First-principles data

In4Cl3Br (space group P4/mmm) (at 1.5 GPa) was studied in PET-MAD-S 1.6 (machine-learned potential), where its volume equals 27 Å³ per atom.

Within PBE+U, Ca<sub>2</sub>Mn<sub>3</sub>O<sub>5</sub> (space group Cmmm) is found to have a volume of 14 Å³ per atom.

Experimentally, NdS (Fm-3m) has a volume of 23.16 Å³/atom (diffraction). Within PET-OMat-S (machine-learned potential), rock salt neodymium monosulfide is found to have a volume of 24 Å³ per atom.

Within r2SCAN meta-GGA, wurtzite GaSb (space group P63mc) (+1.2% uniaxial strain along [11-20]) is found to have a volume of 29 Å³ per atom.

niobium disulfide (space group P6<sub>3</sub>/mmc) was studied in GFN1-xTB (tight binding), where its volume equals 16 Å³ per atom.

NiFe (space group P4/mmm) was studied in DFT (PBE), where its volume equals 11 Å³ per atom.

Within DFT-LDA, PdWS<sub>2</sub>Se<sub>2</sub> (space group P2/m) is found to have a volume of 19 Å³ per atom.

NbAl<sub>12</sub> (space group Im-3) was studied in DFT (PBE), where its volume equals 17 Å³ per atom.

NbTi<sub>3</sub>O<sub>8</sub> (space group C2/m) ((001) biaxial strain, ε = +1.5%) was studied in DFT (PBE), where its volume equals 11 Å³ per atom.

Within MACE-MPA-0 (machine-learned potential), Hg4ZnS5 (space group R3m) (-1.6% biaxial strain in the (10-10) plane) is found to have a volume of 25 Å³ per atom.

As measured, SiO2 (P3121) has a volume of 12.56 Å³/atom (diffraction). quartz (silica) (space group P3<sub>1</sub>21) was studied in DFT (PBE), where its volume equals 13 Å³ per atom.

Within r2SCAN meta-GGA, NbW<sub>2</sub>MoSi<sub>8</sub> (space group P2/m) is found to have a volume of 14 Å³ per atom.

Within MACE-MPA-0 (machine-learned potential), SnGe<sub>2</sub>N<sub>4</sub> (space group Pm) is found to have a volume of 14 Å³ per atom.

Within MACE-MPA-0 (machine-learned potential), Pb5SeTe4 (space group R-3m) (-3% uniaxial strain along [11-20]) is found to have a volume of 34 Å³ per atom.

Within SevenNet-l3i5 (machine-learned potential), Ga<sub>5</sub>AlN<sub>6</sub> (space group Cm) ((001) biaxial strain, ε = -1.2%) is found to have a volume of 11 Å³ per atom.

ZrSnO4 (space group P-4m2) was studied in vdW-DF-cx, where its volume equals 12 Å³ per atom.

Within MACE-MPA-0 (machine-learned potential), TiNbCo<sub>4</sub> (space group F-43m) ((111) biaxial strain, ε = +3.6%) is found to have a volume of 13 Å³ per atom.

Within DFT (PBEsol), ScYTi<sub>2</sub>O<sub>6</sub> (space group R32) (4.5 GPa) is found to have a volume of 11 Å³ per atom.

HfSnTe₂Se₂ (space group C2) (-0.75% uniaxial deformation along [100]) was studied in PET-MAD-S 1.6+D3(BJ) (machine-learned potential), where its volume equals 34 Å³ per atom.

Within PET-OMat-S (machine-learned potential), NbTi5C2N2 (space group C2) is found to have a volume of 12 Å³ per atom.

Within GFN1-xTB (tight binding), Al<sub>2</sub>PAs (space group P3m1) is found to have a volume of 22 Å³ per atom.

In experiments on unstrained C (P63/mmc), the volume is 5.66 Å³/atom (diffraction). hexagonal diamond (carbon) ((0001) biaxial strain, ε = -0.8%) was studied in SevenNet-0 (machine-learned potential), where its volume equals 6 Å³ per atom.

Within PBE+D3(BJ), MoAsI (space group Pnma) (-0.5% biaxial strain in the (001) plane) is found to have a volume of 22 Å³ per atom.

Experimentally, Si (Fd-3m) has a volume of 20.02 Å³/atom (298 K, diffraction). Within MACE-MPA-0 (machine-learned potential), simple cubic silicon is found to have a volume of 16 Å³ per atom.

Within DFT (PBE), FeNiP (space group P-62m) is found to have a volume of 11 Å³ per atom.

Experiment gives Mg3As2 (Pn-3m) a volume of 22.70 Å³/atom (diffraction). Within BLYP+D3(BJ), β-magnesium arsenide is found to have a volume of 20 Å³ per atom.

When SnTe (Fm-3m) is measured, the volume is 31.45 Å³/atom (diffraction). cubic tin telluride was studied in r2SCAN meta-GGA, where its volume equals 32 Å³ per atom.

Sn2Si3GeN8 (space group Pm) was studied in PET-MAD-S 1.6 (machine-learned potential), where its volume equals 12 Å³ per atom.

Within GFN1-xTB (tight binding), ZrTi<sub>4</sub>N<sub>5</sub> (space group I4/m) is found to have a volume of 9 Å³ per atom.

Within DFT (PBEsol), Co<sub>3</sub>PtSi<sub>4</sub> (space group R3) (4 GPa) is found to have a volume of 11 Å³ per atom.

Within DFT (PBEsol), YScTi<sub>2</sub>O<sub>7</sub> (space group C2) (-1% strain applied along the [100] axis) is found to have a volume of 14 Å³ per atom.

SnC<sub>3</sub> (space group P-6m2) was studied in PBE+D3(BJ)+SOC, where its volume equals 16 Å³ per atom.